Computed values

| formula | symmetry | theory | remark | volume per atom [Å³ per atom] | lab value |
|---|---|---|---|---|---|
| carbon | Fd-3m, cubic | SCC-DFTB+LJ (tight binding) | - | 5.7 | volume 5.67 Å³/atom (313 K, diffraction) |
| CdI2-type magnesium iodide | - | rVV10 | - | 34.6 | volume 34.18 Å³/atom (150 K, diffraction) |
| ordered HfSTe$_{0.75}$Se$_{0.25}$ | P1, triclinic | PBE+D3(BJ) | doubtful: it relaxed to a cell whose proportions differ from the given one's by over 8% | 25.0 | - |
| Cd6TeS3Se2 | Cm | r2SCAN meta-GGA | - | 28.0 | - |
| Mo$_{2}$WS$_{6}$ | Cm, monoclinic | GFN1-xTB (tight binding) | doubtful: it relaxed to a cell whose proportions differ from the given one's by over 8% | 17.3 | - |
| ordered Ge$_{0.5}$Si$_{0.5}$O$_{2}$ | C222$_{1}$, orthorhombic | PBE+D3(BJ) | - | 13.4 | - |
| AgCu$_{2}$Sn | Pmn2$_{1}$, orthorhombic | PET-OMAD-S (machine-learned potential) | - | 15.3 | - |
| B2 ScRu | - | SevenNet-l3i5 (machine-learned potential) | - | 16.6 | volume 16.43 Å³/atom (diffraction) |
| magnesium antimonide | Pn-3m, cubic | r2SCAN meta-GGA | - | 29.0 | Mg3Sb2 (P-3m1): volume 26.18 Å³/atom (diffraction) |
| LiVO$_{2}$ | R-3m, rhombohedral | AM05 | - | 8.3 | - |
| TaP2 | C2/m | DFT (PBEsol) | - | 15.6 | - |
| Ag$_{3}$ClF$_{2}$ | I4/mmm, tetragonal | DFT (PBEsol) | - | 16.5 | - |
| La$_{3}$NbO$_{7}$ | Cmcm, orthorhombic | DFT (PBEsol) | - | 14.6 | volume 15.01 Å³/atom (diffraction) |
| GaAlAsSb | P3m1 | SevenNet-l3i5 (machine-learned potential) | - | 27.1 | - |
| ordered CaTe$_{0.5}$Se$_{0.5}$ | P4/mmm, tetragonal | DFT (PBEsol) | - | 28.4 | - |
| ordered Al$_{0.75}$In$_{0.25}$N | P-43m, cubic | DFT (PBEsol) | - | 11.6 | - |
| CuAu-ordered In$_{0.5}$Ga$_{0.5}$Sb | - | DFT (PBE) | - | 33.2 | - |
| ordered Ba$_{0.5}$Sr$_{0.5}$TiO$_{3}$ | Fm-3m, cubic | AM05 | - | 12.3 | - |
| PdCuIn4 | I422 | PET-OMat-S (machine-learned potential) | - | 20.6 | - |
| Ba$_{2}$Mg$_{3}$Zr$_{2}$Co$_{2}$ | P2/m, monoclinic | PET-OMat-S (machine-learned potential) | - | 25.5 | - |
| ordered LiZnAs$_{0.5}$P$_{0.5}$ | P-4m2, tetragonal | DFT (PBE) | - | 16.8 | - |
| ordered InP$_{0.75}$As$_{0.125}$Sb$_{0.125}$ | Cm, monoclinic | AM05 | - | 27.4 | - |
| lithium aluminum selenide | I-42d, tetragonal | PET-OMAD-S (machine-learned potential) | - | 22.9 | - |
| ordered Sc$_{0.5}$In$_{0.5}$N | C2/m, monoclinic | r2SCAN meta-GGA | - | 12.0 | - |